| compound | symmetry | system | theory | remark | result | measured |
|---|---|---|---|---|---|---|
| Re1 S1 Se1 | I4̄m2 | S_Se (q = 0) defect, cell size N_atoms = 24 | HSEsol | - | theoretical widest gap near the Fermi level 0.986 eV; theoretical gap between filled and empty levels 0.986 eV | undoped Re1 S1 Se1 (alloy, P-1): optical gap = 1.39 eV (exciton peak in optical absorption) |
| W4STe7 | P1 | Ta substituting for W (site 1 of 4), 1 in 8 | HSE06 | - | theoretical widest gap near the Fermi level 0.827 eV; theoretical gap between filled and empty levels 0.000 eV | - |
| At6 Rb2 Te1 | I4/m | At_Te (q = 0) defect, cell size N_atoms = 36 | M08-HX | doubtful | theoretical widest gap near the Fermi level 2.413 eV | - |
| Pb5 S3 Se3 Sn1 | Pm | - | r2SCAN | - | theoretical widest gap near the Fermi level 0.414 eV; theoretical gap between filled and empty levels 0.414 eV | - |
| O8 Pb1 Si1 Sn5 | P1 | dopants on nearby sites | HSE06 | - | theoretical widest gap near the Fermi level 2.586 eV; theoretical gap between filled and empty levels 2.586 eV | - |
| GaBAs2 | P3m1 | - | HSE06 | - | theoretical widest gap near the Fermi level 0.951 eV; theoretical gap between filled and empty levels 0.951 eV | - |
| scheelite-type CaMoO₄ | - | S_O defect, 1/16 substitution | DD-RSH-CAM | - | theoretical widest gap near the Fermi level 4.855 eV; theoretical gap between filled and empty levels 4.855 eV | undoped CaMoO4 (I41/a): band gap = 4.76 eV (single crystal, optical absorption edge) |
| hexagonal BaTiO3 | P63/mmc | Cu substituting for Ti (site 1 of 2), 1 in 6 | N12-SX | doubtful | theoretical widest gap near the Fermi level 1.762 eV | undoped BaTiO3 (tetragonal, P4mm): band gap = 3.26 eV (298 K) |
| C6 Cd2 N6 Ru1 | P3̄1m | - | PBEsol | - | theoretical widest gap near the Fermi level 2.723 eV; theoretical gap between filled and empty levels 2.723 eV | - |
| B4 Mg1 | Pnma | - | B3LYP | - | theoretical widest gap near the Fermi level 1.236 eV; theoretical gap between filled and empty levels 1.236 eV | - |
| orthorhombic LaTaO₄ | - | - | HISS | - | theoretical widest gap near the Fermi level 5.789 eV; theoretical gap between filled and empty levels 5.789 eV | - |
| B2 Ba2 Mg1 S6 | C2/m | V_B (q = 0) defect, cell size N_atoms = 33 | r2SCAN+D4 | - | theoretical widest gap near the Fermi level 1.693 eV; theoretical gap between filled and empty levels 0.413 eV | - |